Simulation summary

Calculations on Ni2AuCuN (P4/mmm) with PET-OMat-S (machine-learned potential) yield a bulk modulus K of 185 GPa.

Calculations on cubic Co4RhTa (F-43m, no. 216) with optB88-vdW yield a formation enthalpy of -0.18 eV/atom.

With r2SCAN, we obtain for monoclinic double perovskite strontium yttrium niobate (pressure: 8 GPa) a volume per atom of 13.5 Å³ per atom. Experiment gives Sr2YNbO6 (P21/c) at ambient pressure a volume of 14.05 Å³/atom (293 K, diffraction).

With LDA, we obtain for monoclinic BiZnAg (C2/m, no. 12) a DOS near EF (about ±0.2 eV) of 0.263 states/eV per atom.

With PBEsol, we obtain for cubic SnCo2Hf (Pm-3m, no. 221) (remark: doubtful) a DOS near EF (about ±0.4 eV) of 0.746 states/eV per atom.

Calculations on L12-ordered CuAu3 ((110) in-plane biaxial strain of -2%) with PET-OMat-S (machine-learned potential) yield a volume per atom of 16.3 Å³ per atom. In experiments on unstrained CuAu3 (Pm-3m), the volume is 15.58 Å³/atom (diffraction).

Calculations on tetragonal lanthanum orthoniobate (I41/amd, no. 141) with HSE06 yield a calculated bandgap energy of 5.83 eV. In the lab, LaNbO4 (monoclinic fergusonite, C2/c) shows a band gap of 4.35 eV (powder, UV-vis diffuse reflectance).

Calculations on orthorhombic ordered Ta0.5Nb0.5As (Imm2, no. 44) with vdW-DF2 yield a G_VRH of 75.24 GPa, a VRH Young's modulus of 190.4 GPa, a Poisson's ratio (Voigt–Reuss–Hill average) of 0.266, an aggregate compressional wave velocity VP of 5.064 km/s, a S-wave velocity of the polycrystalline material of 2.861 km/s and an elastic Debye temperature θD of 354.2 K.

With PBEsol, we obtain for rhombohedral LiSr2O2I (R-3m, no. 166) a hole effective mass mh* harmonically averaged over directions of 0.604 m_e, a G_VRH of 18.81 GPa, a VRH Young's modulus of 49.97 GPa, a c11 of 86.05 GPa and a c12 of 36.03 GPa.

With MACE-MPA-0 (machine-learned potential), we obtain for rhombohedral SnInPS6 (R3, no. 146) a G_VRH of 20.88 GPa, a VRH Young's modulus of 54.86 GPa, a c11 of 95.33 GPa, a c12 of 49.19 GPa, a c13 of 23.53 GPa and a c33 of 71.07 GPa.

Calculations on trigonal ordered Sn0.5Si0.5O2 (P312, no. 149) (P312 atomic arrangement with 12% mixed pairs) with rigid-ion Morse (force field) yield a volume per atom of 20.2 Å³ per atom.

Calculations on monoclinic S2As2O9 (P21/c, no. 14) (pressure: 1 GPa) with rVV10 (remark: without LO-TO splitting) yield an ω_max(Γ) of 1203 1/cm.